Ga3Sc4N7 (Immm, No. 71)
functional: PBEsol
average electron effective mass: 0.40 mₑ

LiMgSr2 (P4mm, No. 99)
functional: r2SCAN+SOC
N(E) within ~0.2 eV of EF: 0.646 states/eV per atom
average band velocity magnitude at EF: 3.963 10⁵ m/s

YFBr2 (Immm, No. 71)
functional: LDA
calculated E_gap: 3.33 eV

Pt3SrP (I4mm, No. 107)
functional: PBEsol
basal-plane ρλ: 16.84 10⁻¹⁶ Ω m²
product of resistivity and electron mean free path along the c direction: 8.556 10⁻¹⁶ Ω m²
ν (Hill average): 0.343
longitudinal wave velocity of the polycrystalline aggregate: 4.150 km s⁻¹
transverse acoustic velocity vT in polycrystalline form: 2.030 km s⁻¹
Debye characteristic temperature from elastic data: 259.8 K
observed: Pt3SrP (tetragonal distorted antiperovskite (antipolar), P4/nmm): Debye temperature = 190 K (ceramic, calorimetric, specific heat in 9 T field)

WHf2Si6 (C222, No. 21)
functional: rSCAN
mean atomic volume: 15.1 Å^3/atom

Hf2NS (P63/mmc, No. 194)
functional: LDA
N(E) within ~0.2 eV of EF: 0.387 states/eV per atom

trinickel silicide (Pm-3m, No. 221)
functional: r2SCAN-L
mean atomic volume: 10.6 Å^3/atom

Sc4PS3 (Pm-3m, No. 221)
functional: LDA
N(E) within ~0.4 eV of EF: 0.409 states/eV per atom
mixing energy relative to ScS and ScP in the Fm-3m structure: -34.41 meV per atom

AlCuRuIr (F-43m, No. 216)
functional: HSE06
N(E) within ~0.2 eV of EF: 0.904 states/eV per atom
average band velocity magnitude at EF: 4.284 10⁵ m/s

L21 AlCu2Ti, +1.5% uniaxial strain along [110]
functional: PBEsol
lowest q = 0 optical phonon frequency ν_opt (minus sign if imaginary): 136.7 1/cm

Ni6Co2FeMn (Pm, No. 6)
functional: MEAM (force field)
Voigt–Reuss–Hill shear modulus: 79.57 GPa
VRH Young's modulus: 209.7 GPa
maximum phonon frequency at Γ (simulation cell): 303.9 1/cm
mixing energy relative to FeCoNi3 and MnCoNi3 in the R3m structure: -3.583 meV per atom
ν (Hill average): 0.318
longitudinal wave velocity of the polycrystalline aggregate: 5.883 km s⁻¹

NaTaOCl4 (C2)
functional: BEEF-vdW
calculated smallest valence-to-conduction band gap at the same k-point: 3.058 eV

HfAlB4 (P6/mmm), 1 + 1 superlattice
functional: optB86b-vdW
product of resistivity and electron mean free path along the c direction: 13.73 10⁻¹⁶ Ω m²

Zn6ZrMg2 (P6/mmm, No. 191)
functional: LDA
mean atomic volume: 15.7 Å^3/atom

NaYSeTe (I212121), -1.6% biaxial strain in the (001) plane
functional: HSEsol
calculated smallest valence-to-conduction band gap at the same k-point: 3.288 eV

CoIrZrMg (F-43m, No. 216)
functional: LDA
N(E) within ~0.2 eV of EF: 0.345 states/eV per atom
average band velocity magnitude at EF: 3.459 10⁵ m/s